Crystal; Space group; System; measured; Functional; Remark; Result
4H-zinc selenide; -; -; ZnSe (F-43m): formation enthalpy = -0.8447 eV/atom (298 K); DFT-PBEsol; -; ΔH_f -0.66 eV per atom
silver zinc gallium oxide AgZn2GaO4; P2/m, #10; -; -; DFT-PBEsol; -; calculated minimum direct band gap 0.896 eV
strontium titanium niobium selenide Sr2TiNbSe6; P-3m1, #164; -; -; PET-OMAD-S (machine-learned potential); without LO-TO splitting; highest optical phonon frequency at Γ 292 cm^-1
α-alumina; R-3c, #167; under biaxial strain of -3.6% in the (0001) plane; unstrained Al2O3 (α, R-3c): band gap = 8.7 eV (single crystal); GLLB-SC; -; calculated minimum direct band gap 9.980 eV
ordered Sn0.125Ge0.875; Cm, #8; -; -; rSCAN; -; N(E) within ~0.2 eV of E_F 0.020 states/eV per atom
PdTe2 (palladium ditelluride); P-3m1, #164; -; -; DFT-PBE; -; lowest optical-branch frequency at the BZ center (negative for an imaginary mode) 77.45 cm^-1
NbSiC2; P3m1, #156; -; -; PW91; -; calculated energy band gap 0.00 eV
Sc2AlN3; I4/mmm; -2.4% biaxial strain in the (110) plane; -; PET-OMat-S+D3(BJ) (machine-learned potential); without LO-TO splitting; highest optical phonon frequency at Γ 779 cm^-1
TiSiO4 (titanium orthosilicate); Cmmm, #65; -; -; DFT-PBEsol; -; orientationally averaged effective hole mass (harmonic average) 1.832 mₑ
scandium indium nitride Sc5InN6; C2/m, #12; under biaxial strain of -1.6% in the (001) plane; -; DFT-PBE; -; "maximum first-shell bond length around nitrogen 2.380 Å; out-of-plane strain normal to (001) 1.089 %"
intermetallic MnFe3; R-3m, #166; -; -; DFT-PBE; -; calculated energy band gap 0.00 eV
titanium zirconium tantalum selenide TiZr2TaSe8; C2/m, #12; under biaxial strain of -1.5% in the (100) plane; -; DFT-PBEsol; doubtful: the average over energy may be far from the value at the Fermi level itself, and can even change the other way; N(E) within ~0.4 eV of E_F 0.360 states/eV per atom
cadmium lead oxide CdPb3O4; P4mm, #99; in the CdSn3O4 lattice; -; PBE+D3; -; calculated minimum direct band gap 1.099 eV
GaBAsSb; Immm; -; -; DFT-PBEsol; -; ΔH_f 0.73 eV per atom
TcN; Fm-3m; -; -; vdW-DF2; -; calculated energy band gap 0.00 eV
intermetallic AuCu3Sn4; P2/m, #10; +3% strain applied along the [100] axis; -; revTPSS; doubtful: the k-mesh, or the interpolation on it, may be too coarse; N(E) within ~0.2 eV of E_F 0.333 states/eV per atom
h-boron nitride; P63/mmc, #194; -0.8% strain applied along the [11-20] axis; unstrained BN (hexagonal, P63/mmc): highest zone-centre phonon = 1370 cm⁻¹ (Lorentz oscillator parameters from literature infrared data); rev-vdW-DF2; without LO-TO splitting; highest optical phonon frequency at Γ 1368 cm^-1
ordered Ta0.5Nb0.5WSe4; Pmm2, #25; under biaxial strain of -0.8% in the (010) plane; -; rev-vdW-DF2; -; "unit-cell parameter a 3.346 Å; cell length b 12.99 Å; cell parameter along the c axis 5.805 Å; density 8.379 g cm⁻³; mean nearest-neighbour (NN) spacing 2.568 Å; shortest Ta nearest-neighbour distance 2.576 Å"
copper tantalum oxide CuTaO3; R-3c, #167; -; band gap = 2.23 eV (powder, diffuse reflectance); DFT-HSE06; -; calculated energy band gap 1.97 eV
silver copper gallium selenide AgCuGa2Se4; I-4, #82; under biaxial strain of +2% in the (001) plane; -; DFT-PBEsol; -; out-of-plane strain normal to (001) -2.726 %
cobalt nickel silicide CoNi2Si6; Immm, #71; +3% strain applied along the [100] axis; -; MACE-MPA-0 (machine-learned potential); -; V/N 13.4 Å³/atom
Cr3P; I-4; +1.5% biaxial strain in the (001) plane; -; DFT-PBE; doubtful; "elastic strain energy 6.845 meV atom⁻¹; average of the two in-plane principal stresses (tension taken as positive) 6.018 GPa"
Ga4Al2PAs5; Cm, #8; -; -; GFN1-xTB (tight binding); -; incompressibility 58 GPa
zirconium chromium nitride ZrCrN2; P4/mmm, #123; -; -; DFT-PBE; -; net spin moment 0.74 Bohr magnetons per atom